Crystal	Symmetry	Case	Functional	Remark	Highest Γ-point phonon frequency [cm⁻¹]	experiment
MgCd₅Te₆	No. 156	-	GGA-PBEsol	without LO-TO splitting	260	-
Pd4GeSi3	Pm	-	SevenNet-l3i5 (machine-learned potential)	without LO-TO splitting	329	-
rock-salt barium monotelluride	No. 225	-	GGA-PBE	without LO-TO splitting	88	-
BVCSn	No. 156	-	PET-OMat-S (machine-learned potential)	without LO-TO splitting	800	-
ordered Ga₀.₁₂₅Al₀.₈₇₅P	No. 160	-	PET-MAD-S 1.6+D3(BJ) (machine-learned potential)	without LO-TO splitting	488	-
yttrium(III) oxide (Y₂O₃)	No. 160	-	PET-OMat-S+D3(BJ) (machine-learned potential)	without LO-TO splitting	576	Y2O3 (Ia-3): highest zone-centre phonon 592 cm⁻¹ (powder, Raman)
MgScSe₂I	No. 10	-	PET-OMat-S+D3(BJ) (machine-learned potential)	without LO-TO splitting	291	-
Mg₂ZnO₃	No. 164	under biaxial strain of -0.75% in the (0001) plane	GGA-PBEsol	without LO-TO splitting	623	-